Simulation summary

We ran DFT-PBEsol on LiGa [Fd-3m] (-3% biaxial strain in the (001) plane) (remark: doubtful) and found that its mean atomic volume is 14 Å^3/atom. Experimentally, unstrained LiGa (Fd-3m) has a volume of 14.67 Å³/atom (diffraction). When 2H-germanium carbide is calculated with GFN1-xTB (tight binding), the electron effective mass m* is 0.35 m_e. We ran DFT-PBEsol on B2 RhAl [Pm-3m] and found that its Poisson's ratio (Hill) is 0.289, its longitudinal sound velocity v_l (polycrystalline) is 6.548 km s⁻¹, its polycrystalline shear wave velocity is 3.568 km s⁻¹ and its elastic Debye temperature θ_D is 502.1 K. When InGa2AlP4 [P-4m2] is calculated with DFT (LDA), the harmonic mean of the directional hole effective masses is 0.224 m_e. We ran DFT-PBEsol on tetragonal Rh2CaP2 [No. 139] and found that its ΔH_f is -1.0 eV atom⁻¹. We ran DFT-PBEsol on half-Heusler NiMgSb and found that its mean atomic volume is 18 Å^3/atom. We ran DFT-PBEsol on infinite-layer CuCaO2 (biaxially strained by +1% in the (100) plane) and found that its total EPC strength λ is 0.115 and its electron mean free path λ (300 K) is 29.03 nm. We ran SevenNet-0 (machine-learned potential) on hexagonal W2TiCN2 [No. 187] (remark: without LO-TO splitting) and found that its ω_max(Γ) is 723 1/cm.